Calculated properties

* TaTi3Si4 [Pmmm]: PBEsol lattice constant a 3.552 Å, lattice constant b 4.332 Å, unit-cell edge length c 7.541 Å, density 6.252 g cm⁻³, mean nearest-neighbour (NN) spacing 2.582 Å, minimum first-shell coordination distance d_min of Si 2.564 Å
* Ag2TaNbO6 [R3]: PBEsol lattice constant a 5.475 Å, unit-cell edge length c 13.83 Å, density 8.125 g cm⁻³, mean nearest-neighbour (NN) spacing 2.022 Å, minimum first-shell coordination distance d_min of Ag 2.352 Å, d_max from Ag to its first coordination shell 2.356 Å
* rock salt titanium mononitride [No. 225], +1.6% strain applied along the [111] axis: PBEsol lattice constant a 4.218 Å, density 5.479 g cm⁻³, mean nearest-neighbour (NN) spacing 2.109 Å, minimum first-shell coordination distance d_min of Ti 2.109 Å, d_max from Ti to its first coordination shell 2.109 Å, mean transverse strain ε_trans -0.402 % [experimental value: unstrained TiN (Fm-3m): a = 4.235 Å (powder X-ray diffraction); unstrained TiN (face-centred cubic, Fm-3m): density 5.43 g/cm³]
* TaVSe5 [No. 107], at 3 gigapascals: PBEsol lattice constant a 6.577 Å, unit-cell edge length c 10.94 Å, density 4.399 g cm⁻³, mean nearest-neighbour (NN) spacing 2.291 Å, minimum first-shell coordination distance d_min of Se 2.222 Å, d_max from Se to its first coordination shell 2.424 Å
* rutile germanium oxide, at 4.5 gigapascals: PBE lattice constant a 4.449 Å, unit-cell edge length c 2.902 Å, density 6.051 g cm⁻³, mean nearest-neighbour (NN) spacing 1.896 Å, ⟨d⟩ from the Ge site to its 6 NNs 1.906 Å [experimental value: GeO2 (P42/mnm) at ambient pressure: a = 4.396 Å (298 K, X-ray powder diffraction); GeO2 (α, tetragonal, P42/mnm) at ambient pressure: density 6.239 g/cm³ (293 K)]
* Mo2Pt3Pd [Pmm2], -1% biaxial strain in the (001) plane: PBEsol lattice constant a 2.713 Å, lattice constant b 3.885 Å, unit-cell edge length c 8.290 Å, density 16.79 g cm⁻³, mean nearest-neighbour (NN) spacing 2.708 Å, minimum first-shell coordination distance d_min of Pt 2.699 Å
* CoAu2Cu [C2/m], at 3 GPa: PBEsol lattice constant a 8.607 Å, lattice constant b 2.727 Å, unit-cell edge length c 4.870 Å, density 15.23 g cm⁻³, mean nearest-neighbour (NN) spacing 2.643 Å, minimum first-shell coordination distance d_min of Co 2.646 Å
* NaPb3 [No. 221]: PBEsol lattice constant a 4.849 Å, density 9.388 g cm⁻³, mean nearest-neighbour (NN) spacing 3.429 Å [experimental value: a = 4.87 Å (L1_2)]